WMo (Cmmm) by PET-MAD-S 1.6 (machine-learned potential) -> E_form -0.01 eV/atom
In3AlO6 (R3) by GGA-PBEsol -> E_form -1.99 eV/atom
CoNi3Si8 (Cmmm) by r²SCAN (remark: doubtful: it includes the strain energy of another functional's geometry) -> E_form -0.40 eV/atom
monoclinic CoPd3Si4 (Pm) by PET-OMat-S (machine-learned potential) -> E_form -0.51 eV/atom
hexagonal ZrRu6Si6 (P6/mmm) by BLYP -> E_form -0.26 eV/atom
hexagonal Ca2Sc2CAs2 (P-6m2) by GGA-PBEsol -> E_form -0.57 eV/atom
rhombohedral Mo3Cr3Sn2 (R32) by PET-OMat-S (machine-learned potential) -> E_form 0.21 eV/atom
trigonal B6PN5 (P31m) by PET-OMAD-S (machine-learned potential) -> E_form -0.89 eV/atom
trigonal IrCo2Si6 (P-3m1) by SevenNet-l3i5 (machine-learned potential) -> E_form -0.50 eV/atom
MgZn2O3 (Imm2) by SevenNet-l3i5 (machine-learned potential) -> E_form -1.83 eV/atom
orthorhombic Ta8N5 (Cmmm) by PET-OMat-S (machine-learned potential) -> E_form -0.89 eV/atom
trigonal Pb3HgSTe3 (P3m1) by GGA-PBE -> E_form -0.23 eV/atom
IrSi (Pm-3m) by GGA-PBEsol -> E_form -0.33 eV/atom [measured: IrSi (Pnma): formation enthalpy = -128.8 kJ/mol, or -0.6675 eV/atom (powder, high-temperature direct synthesis calorimetry)]
rhombohedral Cd2HfZrO6 (R3) by GGA-PBE -> E_form -2.47 eV/atom
TaTiSi4 (Amm2) by PET-OMat-S (machine-learned potential) -> E_form -0.44 eV/atom
monoclinic HfRu2IrO8 (P2/m) by GGA-PBEsol -> E_form -1.65 eV/atom